rock-salt titanium carbide was studied in PBEsol, where its ν<sub>VRH</sub> equals 0.212, its polycrystalline longitudinal sound velocity equals 10.21 km/s, its polycrystalline shear wave velocity equals 6.168 km/s and its elastic-constant Debye temperature T<sub>D</sub> equals 945.6 K. As measured, it has a Poisson's ratio of 0.19, a longitudinal speed of sound of 10.09 km/s (ceramic, 96% dense, pulse-echo ultrasonic), a transverse speed of sound of 6.1 km/s (ceramic, 96% dense, pulse-echo ultrasonic) and a Debye temperature of 841 K.
Within PBE, beta-tin nitride (0001) (film thickness 8.6 Å) (remark: doubtful: it includes the strain energy of another functional's geometry) is found to have a surface energy γ of 1.5 J/m2.